{"formula": "TiCu2As2", "sg": "P-3m1", "xc": "SG4", "density of states within about 0.2 eV of the Fermi energy [states/eV per atom]": 0.256}
{"formula": "AlSc2Y2N5", "sg": "R3m", "xc": "r2SCANh", "calculated bandgap [eV]": 1.13}
{"formula": "NiMnO2", "sg": "Cmmm", "case": "at a pressure of 12 GPa", "xc": "GGA-PBEsol", "remark": "without LO-TO splitting", "maximum zone-center phonon frequency (no LO-TO splitting) [1/cm]": 491}
{"formula": "GeS2 (germanium(IV) sulfide)", "sg": "I-42d", "case": "ε_biax = +2.4% in the (110) plane", "xc": "MACE-MPA-0 (machine-learned potential)", "lowest Γ-point phonon frequency excluding acoustic modes (imaginary reported as negative) [1/cm]": 80.93}
{"formula": "CaNa2Cl4", "sg": "Cmmm", "xc": "r2SCAN meta-GGA", "lowest Γ-point phonon frequency excluding acoustic modes (imaginary reported as negative) [1/cm]": 65.88, "mean clamped-ion dielectric constant": 2.412, "orientationally averaged refractive index in the long-wavelength limit": 1.553}
{"formula": "In5AlNi2Co4", "sg": "I4/mmm", "xc": "DFT-LDA", "remark": "doubtful: it includes the strain energy of another functional's geometry", "mixing energy relative to Co2NiAl3 and Co2NiIn3 in the P4/mmm structure [meV per atom]": 13.08}
{"formula": "Fe7Mn", "sg": "Fm-3m", "xc": "r2SCAN meta-GGA", "formation energy per atom [eV atom⁻¹]": 0.12}
{"formula": "CaF2-type Ga2Pt", "case": "under uniaxial strain of +2% in the [001] direction, other dimensions fixed", "xc": "GGA-PBEsol", "lowest Γ-point phonon frequency excluding acoustic modes (imaginary reported as negative) [1/cm]": 156.9, "ρ_ph(300 K) in the ab plane [μΩ-cm]": 12.01, "phonon resistivity ρ_ph parallel to c at T = 300 K [μΩ-cm]": 11.26, "electron-phonon coupling parameter": 0.671, "electron MFP at 300 K [nm]": 7.418, "experiment": "unstrained Ga2Pt (Fm-3m): resistivity = 19.05 μΩ cm (single crystal, 293 K, four-probe)"}
{"formula": "TiBe5", "sg": "P6/mmm", "xc": "r2SCAN meta-GGA", "electrical resistivity at 300 K [μΩ-cm]": 28.2}
{"formula": "D022 TiAl3", "sg": "I4/mmm", "xc": "N12-SX", "density of states within about 0.2 eV of the Fermi energy [states/eV per atom]": 0.316, "Fermi velocity averaged over the Fermi surface [10⁵ m/s]": 6.388}
{"formula": "zircon-type lutetium orthovanadate", "sg": "I41/amd", "case": "under uniaxial strain of +2.4% in the [001] direction, other dimensions fixed", "xc": "r2SCAN meta-GGA", "remark": "without LO-TO splitting", "maximum zone-center phonon frequency (no LO-TO splitting) [1/cm]": 904, "experiment": "unstrained LuVO4 (I41/amd): highest zone-centre phonon = 900 cm⁻¹ (single crystal, polarized micro-Raman spectroscopy)"}
{"formula": "Mo3Ta", "sg": "Cmcm", "xc": "MACE-MPA-0 (machine-learned potential)", "formation energy per atom [eV atom⁻¹]": -0.12}